Simulation summary

According to DFT (PBEsol), the Ga_Ge defect in a sheet of GeSb2Te4 (GST124) (1 of 4 replaced) has an a-axis lattice constant of 4.216 Å, a vertical distance between the top and bottom atoms of 10.75 Å, an avg. dopant–NN distance (6 neighbors) of 2.937 Å and a per-atom area change ΔA/A0 of 0.029 %. At the optB88-vdW level, a 2D slab of WVS4 (tungsten vanadium sulfide) (space group Pmmn, no. 59) (1-layer) shows a N(EF) of 0.459 states/eV per atom. According to DFT (PBEsol), ordered In0.5Al0.5P0.25As0.75 (space group Cm, no. 8) has an a-axis lattice constant of 13.68 Å, a b-axis lattice constant of 4.111 Å, a lattice parameter c of 7.134 Å, a crystal density of 4.536 g/cm³, a mean nearest-neighbour distance of 2.467 Å and a conventional-cell β of 100.1 deg. At the DFT (PBEsol) level, the (010) surface of Mg2ZnO3 (magnesium zinc oxide) (space group Immm, no. 71) (6.3 Å thick film) shows an IP of 5.0 eV. According to DFT-LDA, SnPbSeTe (11-20) (space group R3m, no. 160) (6.6 Å thick film) has an IP of 4.7 eV. At the vdW-DF-cx level, L12 PtFe3 (111) (space group Pm-3m, no. 221) (6.5 Å thick film) shows a D(E) averaged from about 0.2 eV below to about 0.2 eV above EF of 1.286 states/eV per atom, a spin polarisation of the electronic states near the Fermi level of -76.73 % and a highest spin moment of any atom of 2.943 μB. At the DFT (PBE) level, alpha-gallium oxide (space group R-3c, no. 167) (remark: doubtful: it includes the strain energy of another functional's geometry) shows a heat of formation of -1.8 eV per atom. Experiment gives Ga2O3 (C2/m) a formation enthalpy of -1089 kJ/mol (298 K, Kubaschewski thermochemical tables). According to r2SCAN meta-GGA, InGaAlSbAs2 (space group Pm) has a mh* (harmonic average over directions) of 0.130 m_0 and an alloy formation enthalpy from the Pm parent compounds InGaAlAs3 and InGaAlSb3 of 33.30 meV per atom.